* 1T-PtS2 (P-3m1): r²SCAN+D3(BJ) Hill shear modulus 36.51 GPa, aggregate Young's modulus Y (VRH) 88.38 GPa, elastic tensor component C11 215.1 GPa, elastic tensor component C12 63.86 GPa, elastic tensor component C13 27.16 GPa
* K2NaAlAs2 (Ibam): DFT (PBE) Hill shear modulus 14.41 GPa, aggregate Young's modulus Y (VRH) 35.40 GPa, Poisson's ratio from the Hill-averaged bulk and shear moduli 0.228, longitudinal sound speed in the polycrystalline material 3.856 km/s, transverse elastic wave velocity in the polycrystal 2.288 km/s
* AuCuSnIn (P3m1): PET-MAD-S 1.6 (machine-learned potential) Hill shear modulus 18.34 GPa, aggregate Young's modulus Y (VRH) 51.12 GPa, elastic tensor component C11 93.94 GPa, elastic tensor component C12 79.69 GPa, elastic tensor component C13 59.36 GPa, elastic tensor component C33 142.5 GPa
* Sn2PbSi2 (R3m): SevenNet-0 (machine-learned potential) Hill shear modulus 11.69 GPa, aggregate Young's modulus Y (VRH) 32.41 GPa, elastic tensor component C11 65.80 GPa, elastic tensor component C12 38.76 GPa, elastic tensor component C13 39.73 GPa, elastic tensor component C33 60.53 GPa
* cubic BaSnO3: rigid-ion Morse (force field) Hill shear modulus 92.23 GPa, aggregate Young's modulus Y (VRH) 230.7 GPa, elastic tensor component C11 267.3 GPa, elastic tensor component C12 97.52 GPa, elastic tensor component C44 97.49 GPa, Poisson's ratio from the Hill-averaged bulk and shear moduli 0.251; vs experimental value: shear modulus 99.9 GPa (ceramic, 298 K, 95% dense), Young's modulus 244 GPa (cubic, ceramic, 298 K, about 95% dense), Poisson's ratio 0.221 (polycrystal, 95% dense, ultrasonic pulse-echo)
* ordered Sc0.6Al0.4N (I4/mmm): MACE-MPA-0 (machine-learned potential) Hill shear modulus 143.2 GPa, aggregate Young's modulus Y (VRH) 347.7 GPa, elastic tensor component C11 400.0 GPa, elastic tensor component C12 51.36 GPa, elastic tensor component C13 132.8 GPa, elastic tensor component C33 402.5 GPa
* cubic SrTiO3 (Pm-3m), at 4.5 GPa: DFT (PBEsol) Hill shear modulus 125.5 GPa, aggregate Young's modulus Y (VRH) 312.8 GPa, elastic tensor component C11 388.3 GPa, elastic tensor component C12 114.5 GPa, elastic tensor component C44 118.4 GPa; vs experimental value: SrTiO3 (Pm-3m) at ambient pressure: Young's modulus 285 GPa, C11 318.1 GPa (single crystal, 293 K, ultrasonic); SrTiO3 (cubic perovskite, Pm-3m) at ambient pressure: C44 125 GPa (resonant ultrasound spectroscopy); SrTiO3 (cubic, Pm-3m) at ambient pressure: C12 102.7 GPa (single crystal, 298 K); SrTiO3 (perovskite, Pm-3m) at ambient pressure: shear modulus 116.78 GPa (298 K, Hill average of single-crystal elastic constants, ultrasonic pulse)
* B20 CoSi: PET-OMAD-S (machine-learned potential) Hill shear modulus 120.0 GPa, aggregate Young's modulus Y (VRH) 305.8 GPa, elastic tensor component C11 380.4 GPa, elastic tensor component C12 148.8 GPa, elastic tensor component C44 122.9 GPa, Poisson's ratio from the Hill-averaged bulk and shear moduli 0.275; vs experimental value: C11 345.3 GPa (single crystal, 300 K), C12 131.3 GPa (single crystal, 300 K), C44 115.9 GPa (single crystal, 300 K)
* zinc-blende ZrC (F-43m): PET-OMat-S (machine-learned potential) Hill shear modulus 41.28 GPa, aggregate Young's modulus Y (VRH) 112.3 GPa, elastic tensor component C11 170.2 GPa, elastic tensor component C12 116.3 GPa, elastic tensor component C44 54.95 GPa, Poisson's ratio from the Hill-averaged bulk and shear moduli 0.361; vs experimental value: ZrC (B1, Fm-3m): Young's modulus 400 GPa; ZrC (Fm-3m): shear modulus 168 GPa (average shear modulus), Poisson's ratio 0.19 (298 K)
* BVSi2 (R3m): MACE-MPA-0 (machine-learned potential) Hill shear modulus 38.52 GPa, aggregate Young's modulus Y (VRH) 106.3 GPa, elastic tensor component C11 182.8 GPa, elastic tensor component C12 117.1 GPa, elastic tensor component C13 129.4 GPa, elastic tensor component C33 220.8 GPa
* Fe2CoNi (Cmmm): EAM (force field) Hill shear modulus 46.39 GPa, aggregate Young's modulus Y (VRH) 125.4 GPa, Poisson's ratio from the Hill-averaged bulk and shear moduli 0.352, longitudinal sound speed in the polycrystalline material 4.924 km/s, transverse elastic wave velocity in the polycrystal 2.353 km/s, Debye temperature derived from elastic moduli 350.5 K
* RuNi3Si8 (Cmmm): PET-OMat-S (machine-learned potential) Hill shear modulus 38.94 GPa, aggregate Young's modulus Y (VRH) 108.0 GPa
* Cd3ZnTe4 (Pm): PET-MAD-S 1.6 (machine-learned potential) Hill shear modulus 14.05 GPa, aggregate Young's modulus Y (VRH) 37.70 GPa, Poisson's ratio from the Hill-averaged bulk and shear moduli 0.342, longitudinal sound speed in the polycrystalline material 3.212 km/s, transverse elastic wave velocity in the polycrystal 1.574 km/s, Debye temperature derived from elastic moduli 163.4 K
* Cs2CuAlCl6 (P-3m1): DFT (PBEsol) Hill shear modulus 6.88 GPa, aggregate Young's modulus Y (VRH) 18.10 GPa, elastic tensor component C11 30.10 GPa, elastic tensor component C12 10.39 GPa, elastic tensor component C13 5.68 GPa
* AlNO4 (I-4): DFT (PBEsol) Hill shear modulus 27.18 GPa, aggregate Young's modulus Y (VRH) 69.29 GPa, elastic tensor component C11 100.5 GPa, elastic tensor component C12 10.95 GPa, elastic tensor component C13 43.16 GPa
* rhombohedral GeTe: PET-OMat-S (machine-learned potential) Hill shear modulus 19.42 GPa, aggregate Young's modulus Y (VRH) 47.70 GPa, elastic tensor component C11 71.46 GPa, elastic tensor component C12 20.04 GPa, elastic tensor component C13 18.88 GPa, elastic tensor component C33 29.55 GPa; vs experimental value: shear modulus 20 GPa (resonant ultrasound spectroscopy at room temperature), Young's modulus 50.9 GPa (resonant ultrasound spectroscopy at room temperature)
* GeSi8C (Imm2): DFT (PBE) (remark: doubtful) Hill shear modulus 62.48 GPa, aggregate Young's modulus Y (VRH) 153.9 GPa, Poisson's ratio from the Hill-averaged bulk and shear moduli 0.232, empirically estimated Vickers hardness 9.434 GPa, longitudinal sound speed in the polycrystalline material 8.011 km/s, transverse elastic wave velocity in the polycrystal 4.732 km/s
* ordered AlAs0.5Sb0.5 (P-4m2), lattice fixed to that of Ga2AsSb: PET-OMat-S (machine-learned potential) Hill shear modulus 32.68 GPa, aggregate Young's modulus Y (VRH) 82.09 GPa, elastic tensor component C11 106.3 GPa, elastic tensor component C12 21.70 GPa, elastic tensor component C13 41.16 GPa, elastic tensor component C33 83.70 GPa
* marcasite-type RuSb2 (Pnnm): DFT-LDA Hill shear modulus 88.48 GPa, aggregate Young's modulus Y (VRH) 218.4 GPa, Poisson's ratio from the Hill-averaged bulk and shear moduli 0.234, longitudinal sound speed in the polycrystalline material 5.307 km/s, transverse elastic wave velocity in the polycrystal 3.127 km/s, Debye temperature derived from elastic moduli 373.5 K; vs experimental value: Debye temperature 359 K (single crystal, calorimetric, specific heat)
* CrSi2 (P6422): MACE-MPA-0 (machine-learned potential) Hill shear modulus 138.7 GPa, aggregate Young's modulus Y (VRH) 339.7 GPa, elastic tensor component C11 365.0 GPa, elastic tensor component C12 84.41 GPa, elastic tensor component C13 136.0 GPa, elastic tensor component C33 424.6 GPa; vs experimental value: shear modulus 153.3 GPa (single crystal), Young's modulus 347 GPa, C11 372.2 GPa (single crystal), C12 45.3 GPa (single crystal), C13 82.6 GPa (single crystal), C33 385.2 GPa (single crystal)
* zinc-blende ZnSe: DFT (PBE) Hill shear modulus 27.03 GPa, aggregate Young's modulus Y (VRH) 69.91 GPa, elastic tensor component C11 79.23 GPa, elastic tensor component C12 44.98 GPa, elastic tensor component C44 36.69 GPa; vs experimental value: shear modulus 28.5 GPa (polycrystal), Young's modulus 66 GPa (single crystal), C11 86.4 GPa (cubic), C12 49.8 GPa (298 K), C44 39.2 GPa (zinc blende)
* MgO (Fm-3m): TPSS Hill shear modulus 125.8 GPa, aggregate Young's modulus Y (VRH) 298.2 GPa, elastic tensor component C11 292.9 GPa, elastic tensor component C12 90.26 GPa, elastic tensor component C44 145.4 GPa; vs experimental value: shear modulus 130.3 GPa (periclase, 298 K, isotropic average), Young's modulus 310 GPa (ceramic, 298 K), C11 293 GPa (cubic, single crystal, 298 K), C12 95.36 GPa (single crystal, 298 K), C44 151.4 GPa (NaCl type, single crystal)
* Ta2Nb2WGe5 (R-3m): PET-OMat-S (machine-learned potential) Hill shear modulus 32.66 GPa, aggregate Young's modulus Y (VRH) 91.09 GPa, elastic tensor component C11 195.6 GPa, elastic tensor component C12 94.30 GPa, elastic tensor component C13 142.6 GPa, elastic tensor component C33 145.9 GPa
* W2ReO9 (Cmmm): DFT-LDA Hill shear modulus 135.7 GPa, aggregate Young's modulus Y (VRH) 348.2 GPa, Poisson's ratio from the Hill-averaged bulk and shear moduli 0.283, longitudinal sound speed in the polycrystalline material 7.875 km/s, transverse elastic wave velocity in the polycrystal 4.332 km/s, Debye temperature derived from elastic moduli 605.9 K
* ZrSe2 (P-3m1): PBE+D3(BJ) Hill shear modulus 26.64 GPa, aggregate Young's modulus Y (VRH) 63.94 GPa, elastic tensor component C11 110.5 GPa, elastic tensor component C12 22.12 GPa, elastic tensor component C13 8.73 GPa, elastic tensor component C33 48.68 GPa
* NaAgLu2O4 (I-4m2): MACE-MPA-0 (machine-learned potential) Hill shear modulus 52.78 GPa, aggregate Young's modulus Y (VRH) 137.5 GPa, elastic tensor component C11 218.2 GPa, elastic tensor component C12 116.0 GPa, elastic tensor component C13 75.38 GPa, elastic tensor component C33 130.2 GPa
* CuAlSSe (R3m): DFT-LDA Hill shear modulus 31.06 GPa, aggregate Young's modulus Y (VRH) 82.29 GPa, elastic tensor component C11 145.4 GPa, elastic tensor component C12 69.98 GPa, elastic tensor component C13 38.92 GPa
* Sr6SnPbO2 (Fm-3m): DFT (PBE) Hill shear modulus 34.78 GPa, aggregate Young's modulus Y (VRH) 82.11 GPa, elastic tensor component C11 83.52 GPa, elastic tensor component C12 22.46 GPa, elastic tensor component C44 37.94 GPa, Poisson's ratio from the Hill-averaged bulk and shear moduli 0.180
* Li2PBiO6 (R3): PET-OMAD-S+D3(BJ) (machine-learned potential) Hill shear modulus 43.96 GPa, aggregate Young's modulus Y (VRH) 112.3 GPa, elastic tensor component C11 256.1 GPa, elastic tensor component C12 103.3 GPa, elastic tensor component C13 11.69 GPa, elastic tensor component C33 105.1 GPa
* HfO2 (P42/nmc): DFT (r2SCAN) Hill shear modulus 71.43 GPa, aggregate Young's modulus Y (VRH) 192.3 GPa, elastic tensor component C11 410.4 GPa, elastic tensor component C12 253.7 GPa, elastic tensor component C13 70.19 GPa; vs experimental value: HfO2 (P21/c): shear modulus 109.2 GPa (powder, sonic resonance at room temperature), Young's modulus 283.6 GPa (powder, sonic resonance at room temperature)
* Mn2ZrTiO6 (R3): PET-OMat-S (machine-learned potential) Hill shear modulus 55.31 GPa, aggregate Young's modulus Y (VRH) 146.9 GPa, elastic tensor component C11 265.0 GPa, elastic tensor component C12 139.7 GPa, elastic tensor component C13 82.76 GPa, elastic tensor component C33 184.2 GPa
* PbGeSi10 (Cm): PET-OMat-S (machine-learned potential) Hill shear modulus 48.01 GPa, aggregate Young's modulus Y (VRH) 118.8 GPa, Poisson's ratio from the Hill-averaged bulk and shear moduli 0.237, longitudinal sound speed in the polycrystalline material 6.293 km/s, transverse elastic wave velocity in the polycrystal 3.693 km/s, Debye temperature derived from elastic moduli 434.7 K